Computed values

PET-MAD-S 1.6 (machine-learned potential) run on molybdenum diarsenide (C2/m), +1.6% (001) biaxial strain finished: volume = 17.6 Å³ per atom; vs experiment: unstrained MoAs2 (C2): volume 16.77 Å³/atom (diffraction)
PBEsol run on Ir2Pt (I4/mmm) finished: volume = 14.4 Å³ per atom
HISS run on C5Nb2Si2Ti (R3m) finished: volume = 12.2 Å³ per atom
HISS run on magnesium lead mercury sulfide MgPbHg2S4 (Cm) finished: volume = 26.5 Å³ per atom
r2SCAN run on K2Na2TiTe4 (C222) finished: volume = 40.8 Å³ per atom
PBEsol run on CuAlCl4 (I-4) finished: volume = 24.6 Å³ per atom; vs experiment: CuAlCl4 (Pna21): volume 25.06 Å³/atom (293 K, diffraction)
r2SCAN run on titanium platinum nickel germanide Ti2PtNiGe2 (R3m) finished: volume = 16.2 Å³ per atom
AM05 run on potassium platinum phosphide K2PtP2 (Cmcm) finished: volume = 26.4 Å³ per atom
r2SCAN+SOC run on Mo-W compound Mo2W5 (R-3m) finished: volume = 15.8 Å³ per atom
r2SCAN+rVV10 run on kesterite copper zinc tin selenide finished: volume = 22.8 Å³ per atom; vs experiment: Cu2ZnSnSe4 (I-42m): volume 22.93 Å³/atom (diffraction)
LDA run on GeSn2Te3 (P-3m1) finished: volume = 28.3 Å³ per atom
HSE06 run on Na3LaO3 (Pm-3m) finished: volume = 16.4 Å³ per atom
PET-OMat-S (machine-learned potential) run on Ta-Pt compound Ta2Pt3 (I4/mmm) finished: volume = 16.3 Å³ per atom
LAK run on ordered W0.5Mo0.5Pt (I4/mmm) finished: volume = 15.7 Å³ per atom
SevenNet-l3i5 (machine-learned potential) run on ordered Mg0.25Cd0.75S (C2/m) finished: volume = 20.2 Å³ per atom
PBEsol run on lead mercury zinc oxide Pb2HgZn3O6 (P3m1) finished: volume = 15.2 Å³ per atom
SevenNet-0 (machine-learned potential) run on lutetium indium oxide Lu7InO12 (Pm) finished: volume = 12.0 Å³ per atom
r2SCAN run on YNbSe4 (C2/c), -2% biaxial strain in the (010) plane finished: volume = 24.4 Å³ per atom
r2SCAN+D3(BJ)-ATM run on indium gallium aluminum oxide InGa2AlO6 (R-3), -0.75% (0001) biaxial strain finished: volume = 10.3 Å³ per atom
MS-B86bl run on NaTaF6 (Fm-3m) finished: volume = 19.8 Å³ per atom
r2SCAN run on La-Y-Zn-Al compound LaYZnAl (Imm2) finished: volume = 25.3 Å³ per atom
PBEsol run on BeCd2S3 (Cmc21) finished: volume = 20.5 Å³ per atom
SG4 run on zinc aluminum oxide Zn3AlO4 (I-42m) finished: volume = 11.8 Å³ per atom
PET-OMat-S (machine-learned potential) run on As3B4N (Pmm2) finished: volume = 11.8 Å³ per atom
r2SCAN run on ClF2K (R-3m) finished: volume = 22.9 Å³ per atom
r2SCAN+D3(BJ) run on PtSnSe4 (C2/m) finished: volume = 24.1 Å³ per atom
GFN1-xTB (tight binding) run on ordered Ga0.4Al0.6As (Cm) finished: volume = 22.6 Å³ per atom
PET-OMat-S (machine-learned potential) run on indium copper antimonide InCu2Sb (R-3m) finished: volume = 19.9 Å³ per atom
SevenNet-0 (machine-learned potential) run on ordered Sr1.5Ca0.5Li (P4/mmm) finished: volume = 41.6 Å³ per atom
rev-vdW-DF2 run on Ge2SnTe2Ti (P4mm), +2.4% uniaxial strain parallel to [001] finished: volume = 23.0 Å³ per atom
r2SCAN run on ordered Sc0.75In0.25N (P4/mmm) finished: volume = 11.8 Å³ per atom
WC run on PbS3SeSn3 (Pmmm) finished: volume = 25.3 Å³ per atom